PET-OMat-S (machine-learned potential) predicts that ZnPtF6 in R-3 (-0.5% uniaxial deformation along [11-20]) has a volume per atom of 13 Å³/atom. In the lab, unstrained ZnPtF6 (R-3) shows a volume of 12.37 Å³/atom (diffraction). r2SCAN+D3(BJ) predicts that Sb2Se3 in Pnma has a calculated energy gap of 1.0 eV. Experimentally, it has a band gap of 1.2 eV (orthorhombic). HSE06 gives KRbAl2Ge2O8 in P3 ((0001)-plane biaxial strain: +3%, cell clamped out of plane) a calculated energy gap of 5.1 eV. PBE+U gives Ba3EuF8 in P4mm a magnetic moment of 0.6 μB per atom. PBE+D3(BJ) gives Nb2O3Se in P3m1 ((0001) biaxial strain, ε = -3%) a N(E) within ~0.2 eV of E_F of 1.114 states/eV per atom, a strain energy E_s of 34.17 meV per atom and an avg. in-plane stress (+ = tension) of -12.40 GPa. AIREBO (force field) gives cubic diamond (C) ((111)-plane biaxial strain: +1%, cell clamped out of plane) a strain energy E_s of 4.798 meV per atom and an avg. in-plane stress (+ = tension) of 13.31 GPa. r2SCAN+D3(BJ) predicts that TiVCSi in R3m has a N(E) within ~0.2 eV of E_F of 0.793 states/eV per atom and an average Fermi velocity of 2.890 10⁵ m/s. PBEsol gives YScInN3 in P3m1 ((0001)-plane biaxial strain: +3%, cell clamped out of plane) a calculated energy gap of 1.2 eV.